Computed values

TaW4 (R-3m), +1% biaxial strain in the (11-20) plane by OFR2 → density of states within about 0.2 eV of the Fermi level 0.382 states/eV per atom, energy relative to the unstrained cell 4.290 meV/atom, mean in-plane stress, positive in tension 4.582 GPa
ordered Mg$_{0.5}$Hg$_{0.5}$Te (P3m1) by WC → mean electron mass 0.04 m_e
VGeP (P4/nmm), at the lattice parameters of TaGeP by PET-MAD-S 1.6 (machine-learned potential) (remark: without LO-TO splitting) → top optical phonon 326 cm-1
CGeSi$_4$ (Cm) by PBEsol → lowest optical phonon at the zone centre (negative if imaginary) 99.51 cm⁻¹
BaSrAl2Ga2O8 (P-3), -0.5% biaxial strain in the (0001) plane by PBEsol → calculated band gap 3.63 eV
K2SrTa2O7 (I4/mmm), at 12 GPa by r2SCAN → lowest optical phonon at the zone centre (negative if imaginary) 71.61 cm⁻¹, mean electronic relative permittivity 3.924, long-wavelength refractive index (mean over directions) 1.981, birefringence (extraordinary less ordinary index) -0.083
MgY$_2$Al (Fm$\bar{3}$m) by r2SCAN → lattice constant a 7.364 Å, density 3.811 g/cm³, mean distance to the nearest neighbour 3.189 Å
Mo$_3$Mn$_3$Ir$_3$Si$_2$Ge (Imm2) by r2SCAN+rVV10 (remark: doubtful) → calculated band gap 0.00 eV
Mg6SO3Se2 (P1), at 3 GPa by GW (G₀W₀@HSE06) → calculated smallest direct gap 4.840 eV
alpha-oxygen (O), 4.5 GPa by rVV10 → volume 12.7 Å³/atom
BiAsSe$_3$ (R3m) by r2SCAN+D3(BJ) → lattice constant a 3.951 Å, lattice constant c 28.66 Å, density 6.696 g/cm³, mean distance to the nearest neighbour 2.759 Å, shortest distance from Se to its first shell of neighbours 2.655 Å, longest distance from Se to its first shell of neighbours 3.041 Å
Rb$_2$ZrF$_4$Cl$_2$ (C2/m) by r2SCAN (remark: without LO-TO splitting) → top optical phonon 557 cm-1
HfIr$_2$Si$_2$ (I4/mmm) by PBEsol → elastic constant C33 413.5 GPa, elastic constant C44 77.66 GPa, Poisson's ratio (Hill average) 0.305, longitudinal speed of sound in a polycrystal 5.239 km/s, transverse speed of sound in a polycrystal 2.774 km/s, elastic Debye temperature 372.8 K
BeCu$_2$BrCl$_3$ (Cm) by r2SCAN → mean electronic relative permittivity 3.603, long-wavelength refractive index (mean over directions) 1.898
Mg$_2$ZnAs$_2$ (P3m1), -2.25% isotropic strain within the (0001) plane by r2SCAN → energy relative to the unstrained cell 10.40 meV/atom, mean in-plane stress, positive in tension -3.822 GPa
GaAl$_2$N$_3$ (P3m1), +1% isotropic strain within the (0001) plane by PBEsol → energy relative to the unstrained cell 2.888 meV/atom, mean in-plane stress, positive in tension 4.571 GPa
Nb$_2$SnS$_6$ (P$\bar{3}$m1) by LDA (remark: doubtful: it includes the strain energy of another functional's geometry) → energy of formation -0.93 eV/atom
Sr$_2$TaNO$_3$ (Cmcm) by PBEsol → bulk modulus 138 GPa
Bi$_3$O$_4$Cl (P4/mmm) by SevenNet-0 (machine-learned potential) → energy of formation -1.31 eV/atom
YPtP (P$\bar{6}$m2) by r2SCAN → lowest optical phonon at the zone centre (negative if imaginary) 63.96 cm⁻¹
Ga$_2$AlAs$_3$ (I$\bar{4}$m2), 0.5 GPa by PBEsol+D3 → calculated smallest direct gap 0.918 eV
NbPdS$_2$ (R$\bar{3}$m) by AM05 → volume 17.1 Å³/atom
ordered Cd$_{0.5}$Hg$_{0.25}$Zn$_{0.25}$Se$_{0.75}$S$_{0.25}$ (Pmm2), +1.2% isotropic strain within the (001) plane by PET-MAD-S 1.6 (machine-learned potential) → energy relative to the unstrained cell 1.133 meV/atom, mean in-plane stress, positive in tension 0.567 GPa
Cu$_2$CdSiS$_4$ (Pmn2$_1$) by AM05 → volume 19.0 Å³/atom; vs experiment: volume = 19.24 Å³/atom (diffraction)